DFT results

With HSE, we obtain for beta-thorium silicate a calculated least direct gap of 7.02 eV.
With HSE, we obtain for tetragonal Al1 In1 Te2 [I-42d] a calculated least direct gap of 1.94 eV.
Calculations on orthorhombic Hg1 O6 Te1 Th1 [P212121] with GGA-PBEsol yield a calculated least direct gap of 1.63 eV.
When ScNiSb (F-43m) is measured, the band gap is 0.38 eV (Arrhenius fit of resistivity). Calculations on half-Heusler ScNiSb [F-43m] with HSE yield a calculated least direct gap of 1.55 eV and a calculated band gap with spin-orbit coupling of 0.35 eV.
When Bi2Ti4O11 (C2/c) is measured, the optical gap is 3.24 eV (monoclinic, powder, UV-Vis diffuse reflectance) and the density is 6.1 g/cm³ (single crystal, pycnometric). With HSE, we obtain for α-bismuth tetratitanate a calculated least direct gap of 3.97 eV, a calculated band gap with spin-orbit coupling of 3.65 eV, a density of 6.26 g/cm³ and an energy above competing phases of -3 meV/atom.
With HSE, we obtain for tetragonal In1 Li1 Te4 Zn2 [I-42m] a calculated least direct gap of 2.19 eV, a density of 5.14 g/cm³ and an energy above competing phases of 7 meV/atom.
With HSE, we obtain for rhombohedral B1 Be2 Ga3 O8 [R3] a calculated least direct gap of 5.57 eV.
Experimentally, TiO2 (P42/mnm) has a smallest direct gap of 3.2 eV (rutile). Calculations on rutile TiO2 [P42/mnm] with HSE yield a calculated least direct gap of 3.39 eV.
Calculations on monoclinic Al2 O5 Sn1 [Cm] with HSEsol yield a calculated least direct gap of 5.19 eV, a calculated band gap with spin-orbit coupling of 4.93 eV, a density of 4.39 g/cm³ and an energy above competing phases of 113 meV/atom.
Calculations on rhombohedral Hf1 Nb3 O6 [R-3] with HSE yield a calculated least direct gap of 2.27 eV, a calculated band gap with spin-orbit coupling of 2.03 eV, a density of 6.63 g/cm³ and an energy above competing phases of -40 meV/atom.
Calculations on Tl2PbZrSe4 [I-42m] with HSE yield a calculated least direct gap of 2.23 eV.
With r²SCANh, we obtain for Pb4La4Ti7O24 [I4/mmm] a calculated least direct gap of 2.88 eV and a density of 7.15 g/cm³.
With HSE, we obtain for rhombohedral As2 Ge1 Se4 [R-3m] a calculated least direct gap of 0.85 eV.
With HSE, we obtain for MgSi5P2 [P-4m2] a calculated least direct gap of 0.88 eV.
Calculations on monoclinic Al1 Ge1 O3 [C2/m] with HSE yield a calculated least direct gap of 6.22 eV, a density of 4.64 g/cm³ and an energy above competing phases of 15 meV/atom.
With HSE, we obtain for MgBe4Se5 [I-4] a calculated least direct gap of 4.07 eV.